Calculations on a neutral Ga monovacancy (next to 3 La and 6 Mg) in Ga2TlLa3Mg3 [P3] (27-site supercell, all Δμ = 0 relative to the elemental phases) with DFT (PBEsol) (remark: doubtful: it includes the strain energy of another functional's geometry) yield a defect formation energy of 2.2 eV.
With optB88-vdW, we obtain for the (001) GeSb surface [Fm-3m] (t_film = 5.7 Å) a work function of 4.7 eV.
Calculations on Ge on the As site in zinc-blende AlAs [F-43m] (1 of 27 replaced) with DFT (PBE) yield a calculated widest gap near the Fermi level of 1.306 eV and a calculated gap between filled and empty levels of 0.000 eV. Experiment gives undoped AlAs (F-43m) a band gap of 2.16 eV.
Calculations on a 2D sheet of ordered SnS1.5Se0.5 [Pm] (2 layers thick) with PBE+D3(BJ) yield an electron affinity of 5.2 eV.